Computed values

At the DFT-r2SCAN level, CaBe₂P₂ (space group P3̄m1, trigonal) shows a density of 2.482 g/cm³, a mean distance to the nearest neighbour of 2.360 Å, a lattice constant a of 3.745 Å, a lattice constant c of 6.613 Å and a mean distance from the Be site to its 4 nearest neighbours of 2.245 Å. Experiment gives it a = 3.76, c = 6.641 Å (Guinier X-ray powder diffraction).
According to DFT-r2SCAN, PtRh₃ (space group Cmmm, orthorhombic) has a density of 14.77 g/cm³, a mean distance to the nearest neighbour of 2.715 Å, a lattice constant a of 5.429 Å, a lattice constant b of 7.679 Å, a lattice constant c of 2.718 Å and a mean distance from the Rh site to its 12 nearest neighbours of 2.716 Å.
At the DFT-r2SCAN level, HfPtZn₂ (space group Fm3̄m, cubic) shows a density of 13.66 g/cm³, a mean distance to the nearest neighbour of 2.710 Å, a lattice constant a of 6.259 Å and a mean distance from the Zn site to its 12 nearest neighbours of 2.850 Å.
According to DFT-r2SCAN, Ta₅TiC₃ (space group P3m1, trigonal) has a density of 13.34 g/cm³, a mean distance to the nearest neighbour of 2.179 Å, a lattice constant a of 3.098 Å, a lattice constant c of 14.81 Å and a mean distance from the Ti site to its 3 nearest neighbours of 2.155 Å.
According to DFT-r2SCAN, Mg₂Y₃Li (space group P4/mmm, tetragonal) has a density of 3.265 g/cm³, a mean distance to the nearest neighbour of 3.284 Å, a lattice constant a of 3.773 Å, a lattice constant c of 11.51 Å and a mean distance from the Li site to its 12 nearest neighbours of 3.449 Å.
According to DFT-r2SCAN, SrPt₂ZnAl (space group I4̄m2, tetragonal) has a density of 9.596 g/cm³, a mean distance to the nearest neighbour of 2.687 Å, a lattice constant a of 4.190 Å, a lattice constant c of 11.24 Å and a mean distance from the Zn site to its 4 nearest neighbours of 2.543 Å.
At the DFT-r2SCAN level, MoRuAg (space group I4mm, tetragonal) shows a density of 10.66 g/cm³, a mean distance to the nearest neighbour of 2.655 Å, a lattice constant a of 2.897 Å, a lattice constant c of 11.31 Å and a mean distance from the Ag site to its 10 nearest neighbours of 2.907 Å.
According to DFT-r2SCAN, CuSiPS (space group R3m, rhombohedral) has a density of 3.636 g/cm³, a mean distance to the nearest neighbour of 2.159 Å, a lattice constant a of 3.671 Å, a lattice constant c of 18.16 Å and a mean distance from the P site to its 4 nearest neighbours of 2.292 Å.
At the DFT-r2SCAN level, Sr₂PbO₄ (space group P2₁/m, monoclinic) shows a density of 5.649 g/cm³, a mean distance to the nearest neighbour of 2.170 Å, a lattice constant a of 6.309 Å, a lattice constant b of 6.312 Å, a lattice constant c of 6.937 Å and a β of the conventional cell of 108.2 °.
According to r²SCAN+D3(BJ), NbBrCl (space group P3m1) has a density of 5.479 g/cm³, a mean distance to the nearest neighbour of 2.593 Å and a mean distance from the Nb site to its 6 nearest neighbours of 2.610 Å.
According to DFT-r2SCAN, LaPtGe2Sn (space group I4mm) has a density of 8.959 g/cm³, a mean distance to the nearest neighbour of 2.704 Å, a lattice constant a of 4.679 Å, a lattice constant c of 10.13 Å and a mean distance from the Sn site to its 5 nearest neighbours of 2.764 Å.
At the r²SCAN+D3(BJ) level, GaBiIn₂S₆ (space group Cm, monoclinic) shows a density of 4.868 g/cm³, a mean distance to the nearest neighbour of 2.470 Å, a lattice constant a of 19.05 Å, a lattice constant b of 3.909 Å, a lattice constant c of 6.420 Å and a β of the conventional cell of 91.16 °.